Computed values

At the r2SCAN meta-GGA level, MgNi3S4 in P-43m (remark: without LO-TO splitting) shows a highest-frequency Γ mode without LO–TO splitting of 465 cm-1.

At the GGA-PBEsol level, CsK₂RbSe₂ in P4mm, #99 (remark: without LO-TO splitting) shows a highest-frequency Γ mode without LO–TO splitting of 149 cm-1.

According to PET-OMat-S (machine-learned potential), Hg₃MgSeTe₃ in R3m, #160 (remark: without LO-TO splitting) has a highest-frequency Γ mode without LO–TO splitting of 248 cm-1.

At the GGA-PBEsol level, IrNbW₂ in Ama2, #40 (remark: without LO-TO splitting) shows a highest-frequency Γ mode without LO–TO splitting of 310 cm-1.

According to HSE06 hybrid DFT, Sr2ScAuO6 in Fm-3m (remark: without LO-TO splitting) has a highest-frequency Γ mode without LO–TO splitting of 811 cm-1.

At the r2SCAN meta-GGA level, AlCdCrF₆ in P312, #149 (remark: without LO-TO splitting) shows a highest-frequency Γ mode without LO–TO splitting of 485 cm-1.

According to GGA-PBEsol, ordered Ga₀.₆₂₅In₀.₃₇₅Sb in P3m1, #156 (remark: without LO-TO splitting) has a highest-frequency Γ mode without LO–TO splitting of 211 cm-1.

At the GGA-PBEsol level, Al₃PSb₂ in I4̄m2, #119 (P = 3 GPa) (remark: without LO-TO splitting) shows a highest-frequency Γ mode without LO–TO splitting of 395 cm-1.

According to HSE06 hybrid DFT, Cu₂In₃Sc in P6/mmm, #191 (remark: without LO-TO splitting) has a highest-frequency Γ mode without LO–TO splitting of 247 cm-1.

According to MACE-MPA-0 (machine-learned potential), HgSe₃Te₄Zn₆ in R3m, #160 (with the lattice vectors of Cd₆HgSe₃Te₄) (remark: without LO-TO splitting) has a highest-frequency Γ mode without LO–TO splitting of 159 cm-1.

According to PET-OMat-S (machine-learned potential), Lu3Zn2Ga in P4/mmm (remark: without LO-TO splitting) has a highest-frequency Γ mode without LO–TO splitting of 137 cm-1.

At the r2SCAN meta-GGA level, Pb4SSe3 in P4/mmm (remark: without LO-TO splitting) shows a highest-frequency Γ mode without LO–TO splitting of 175 cm-1.

According to MACE-MPA-0 (machine-learned potential), BIn₃N₃P in P3m1, #156 (ε_biax = +1% in the (112̄0) plane) (remark: without LO-TO splitting) has a highest-frequency Γ mode without LO–TO splitting of 737 cm-1.

According to GGA-PBEsol, Ruddlesden-Popper Ba₂O₄Zr (-4.5% biaxial (001) strain at constant perpendicular cell length) (remark: without LO-TO splitting) has a highest-frequency Γ mode without LO–TO splitting of 690 cm-1.

At the rVV10 level, copper(I) dicyanamide (CuC₂N₃) in Cmcm, #63 (remark: without LO-TO splitting) shows a highest-frequency Γ mode without LO–TO splitting of 2362 cm-1. Measurements on it find a highest zone-centre phonon of 2294 cm⁻¹ (powder, Raman and infrared spectroscopy).

According to DFT-LDA, potassium hydrosulfide (KHS) in P2₁/m, #11 (remark: doubtful: it relaxed to a cell whose proportions differ from the given one's by over 8%; without LO-TO splitting) has a highest-frequency Γ mode without LO–TO splitting of 2570 cm-1.

According to GGA-PBEsol, bismuth dioxide (BiO₂) in C2/c, #15 (+1% [001] uniaxial strain) (remark: without LO-TO splitting) has a highest-frequency Γ mode without LO–TO splitting of 637 cm-1.

At the PET-MAD-S 1.6 (machine-learned potential) level, Pd7Hg in Fm-3m (remark: without LO-TO splitting) shows a highest-frequency Γ mode without LO–TO splitting of 213 cm-1.

At the PET-MAD-S 1.6+D3(BJ) (machine-learned potential) level, rhombohedral selenium in R3̄, #148 (remark: doubtful: it relaxed to a cell whose proportions differ from the given one's by over 8%; without LO-TO splitting) shows a highest-frequency Γ mode without LO–TO splitting of 225 cm-1. Experimentally, Se (P3221) has a highest zone-centre phonon of 237 cm⁻¹ (Raman-active A1 mode).

At the rVV10 level, boron tribromide (BBr₃) in P6₃/m, #176 (P = 4 GPa) (remark: without LO-TO splitting) shows a highest-frequency Γ mode without LO–TO splitting of 765 cm-1.

According to r2SCAN meta-GGA, AgF₂K in P6₃/mmc, #194 (+3% biaxial (112̄0) strain at constant perpendicular cell length) (remark: without LO-TO splitting) has a highest-frequency Γ mode without LO–TO splitting of 323 cm-1.

At the r2SCAN meta-GGA level, NiO₃Zr in R3̄, #148 (ε_biax = +0.5% in the (101̄0) plane) (remark: without LO-TO splitting) shows a highest-frequency Γ mode without LO–TO splitting of 658 cm-1.

At the GGA-PBEsol level, Mg₄SSe₂Te in P4̄m2, #115 (+0.8% [110] uniaxial strain) (remark: without LO-TO splitting) shows a highest-frequency Γ mode without LO–TO splitting of 331 cm-1.

At the GGA-PBEsol level, Cl₆PdPt in R3̄, #148 (remark: without LO-TO splitting) shows a highest-frequency Γ mode without LO–TO splitting of 309 cm-1.